Cd₅HgSe₄Te₂ (P3m1, no. 156) by HSE06 → theoretical Eg (direct) 0.583 eV
Sr2SI2 (P-3m1) by LDA → theoretical bandgap 2.53 eV
Sr₄Bi₂O (I4/mmm, no. 139) by HSE06 → theoretical bandgap 1.44 eV
D03 Mg₃Y by HSE06 → mean atomic volume 24.4 Å³ per atom
HfTaSi₂ (P4/mmm, no. 123) by OFR2 → mean atomic volume 15.9 Å³ per atom
Y₂CuGa (P4/mmm, no. 123) by PBEsol → DOS near EF (about ±0.2 eV) 0.730 states/eV per atom, mean Fermi velocity ⟨vF⟩ 3.367 10⁵ m/s, Hill-averaged shear modulus GH 37.75 GPa, aggregate Young's modulus Y (VRH) 96.83 GPa, elastic stiffness coefficient c11 111.5 GPa, elastic stiffness coefficient c12 50.85 GPa
Ca2GaIO6 (R3) by PBEsol (remark: doubtful) → hole effective mass (harmonic mean over directions) 3.240 m0
W₄Nb₃Mo (Cm, no. 8), +0.75% biaxial strain in the (001) plane by PET-MAD-S 1.6 (machine-learned potential) (remark: without LO-TO splitting) → ω_max(Γ) 226 cm^-1
CoZnSn₂O₆ (R3, no. 146) by HISS → mean atomic volume 11.2 Å³ per atom
BaRh₃B₂ (P6/mmm, no. 191), +2% biaxial strain in the (0001) plane by HSE06 (remark: without LO-TO splitting) → ω_max(Γ) 548 cm^-1
HfAu₅ (P-62m, no. 189) by r2SCAN → ΔEf -0.31 eV per atom
Cd3Sn (Pm-3m) by HISS → mean atomic volume 23.4 Å³ per atom
Al₅P₄As (I-4m2, no. 119) by GFN1-xTB (tight binding) → elastic stiffness coefficient c44 47.23 GPa, VRH Poisson's ratio 0.277, empirical-model Hv 5.460 GPa, isotropic aggregate VP 6.745 km/s, polycrystalline transverse sound velocity 3.743 km/s, Debye temperature from elastic constants 446.6 K
trigonal BaSi2 (P-3m1), +0.75% biaxial strain in the (0001) plane by rMS-RPBEl → mean atomic volume 26.0 Å³ per atom; vs expt.: unstrained BaSi2 (P-3m1): volume 25.20 Å³/atom (diffraction)
WMoO₄ (Imm2, no. 44) by PBEsol → DOS near EF (about ±0.2 eV) 0.466 states/eV per atom
Mo₂IrZn (P4/mmm, no. 123), on the lattice of Fe2IrZn by SevenNet-0 (machine-learned potential) → lowest optical phonon frequency at Γ (imaginary shown as negative) 134.9 cm^-1